Calculated properties

Task: estimate the PBEsol result for TiIrCuAl (F-43m) (remark: without LO-TO splitting).
Answer: highest optical phonon frequency at Γ 305 cm⁻¹

Q: What does PBEsol give for orthorhombic K3RbF4 (Cmmm) (remark: without LO-TO splitting)?
A: The highest optical phonon frequency at Γ is 263 cm⁻¹.

Q: What does PBEsol give for trigonal La2Rh (P-3m1) (remark: without LO-TO splitting)?
A: The highest optical phonon frequency at Γ is 137 cm⁻¹.

Q: What does r2SCAN give for tetragonal BiGaO2S (P4mm) (remark: without LO-TO splitting)?
A: The highest optical phonon frequency at Γ is 519 cm⁻¹.

Q: What does PBEsol give for tetragonal BeMgZn2S4 (P-42m) (-1.5% biaxial strain in the (100) plane) (remark: without LO-TO splitting)?
A: The highest optical phonon frequency at Γ is 513 cm⁻¹.

Task: estimate the PBEsol result for tetragonal HfNi2Si3 (P-4m2) (remark: without LO-TO splitting).
Answer: highest optical phonon frequency at Γ 366 cm⁻¹

Task: estimate the r2SCAN result for trigonal In5AlAs3Bi3 (P3m1) (-2% uniaxial strain along [11-20]) (remark: without LO-TO splitting).
Answer: highest optical phonon frequency at Γ 342 cm⁻¹

Task: estimate the r2SCAN result for tetragonal Y2ZrO3 (I4/mmm) (on the lattice of Y2ZrN3) (remark: without LO-TO splitting).
Answer: highest optical phonon frequency at Γ 449 cm⁻¹

Q: What does r2SCAN give for beta-cristobalite-type GeO2 (I-42d) (+1% biaxial strain in the (001) plane) (remark: without LO-TO splitting)?
A: The highest optical phonon frequency at Γ is 933 cm⁻¹.
In experiments on unstrained GeO2 (rutile, P42/mnm), the highest zone-centre phonon is 870 cm⁻¹ (B2g Raman).

Task: estimate the PET-OMat-S (machine-learned potential) result for rhombohedral LuIn3GaN5 (R3m) (remark: without LO-TO splitting).
Answer: highest optical phonon frequency at Γ 619 cm⁻¹

Q: What does PET-OMAD-S (machine-learned potential) give for InAlO3 (P63/mmc) (remark: without LO-TO splitting)?
A: The highest optical phonon frequency at Γ is 748 cm⁻¹.

Task: estimate the MACE-MPA-0 (machine-learned potential) result for tetragonal TaMnRu2 (P4/mmm) (remark: without LO-TO splitting).
Answer: highest optical phonon frequency at Γ 232 cm⁻¹

Q: What does PBEsol give for Z-phase TaCrN (-0.75% biaxial strain in the (001) plane) (remark: without LO-TO splitting)?
A: The highest optical phonon frequency at Γ is 616 cm⁻¹.

Task: estimate the r2SCAN result for cubic MnTiF6 (manganese(II) hexafluorotitanate) (Fm-3m) (-1% uniaxial strain along [111]) (remark: without LO-TO splitting).
Answer: highest optical phonon frequency at Γ 641 cm⁻¹

Q: What does r2SCAN+D3(BJ) give for 3R-TaS2 (R3m) (+1% biaxial strain in the (0001) plane) (remark: without LO-TO splitting)?
A: The highest optical phonon frequency at Γ is 405 cm⁻¹.
Experiment gives unstrained TaS2 (2H, P63/mmc) a highest zone-centre phonon of 404 cm⁻¹ (single crystal, 300 K, Raman spectroscopy).

Task: estimate the r2SCAN result for cubic Ca2ScNbO6 (Fm-3m) (remark: without LO-TO splitting).
Answer: highest optical phonon frequency at Γ 903 cm⁻¹

Task: estimate the r2SCAN result for rhombohedral Cs2K2ZnSb2 (R-3m) (remark: without LO-TO splitting).
Answer: highest optical phonon frequency at Γ 279 cm⁻¹

Task: estimate the PBEsol result for Ta3ZrW2 (P4/mmm) (remark: without LO-TO splitting).
Answer: highest optical phonon frequency at Γ 186 cm⁻¹

Task: estimate the r2SCAN result for monoclinic YPb2SbO6 (C2/m) (+4.5% shear strain between [001] and [010]) (remark: without LO-TO splitting).
Answer: highest optical phonon frequency at Γ 743 cm⁻¹

Q: What does r2SCAN give for orthorhombic RbLiBr2 (Immm) (at 1.5 GPa) (remark: without LO-TO splitting)?
A: The highest optical phonon frequency at Γ is 400 cm⁻¹.

Q: What does r2SCAN give for orthorhombic LaAgO3 (Ama2) (on the lattice of LaCuO3) (remark: without LO-TO splitting)?
A: The highest optical phonon frequency at Γ is 677 cm⁻¹.

Task: estimate the PBEsol result for orthorhombic Ba4SeTe3 (Pmmm) (-1.6% biaxial strain in the (001) plane) (remark: without LO-TO splitting).
Answer: highest optical phonon frequency at Γ 124 cm⁻¹

Task: estimate the MACE-MPA-0 (machine-learned potential) result for orthorhombic Ba4BiAsO8 (Cmmm) (-1.5% uniaxial strain along [100]) (remark: without LO-TO splitting).
Answer: highest optical phonon frequency at Γ 617 cm⁻¹

Task: estimate the r2SCAN result for trigonal NaLi2AcP2 (P-3m1) (remark: without LO-TO splitting).
Answer: highest optical phonon frequency at Γ 369 cm⁻¹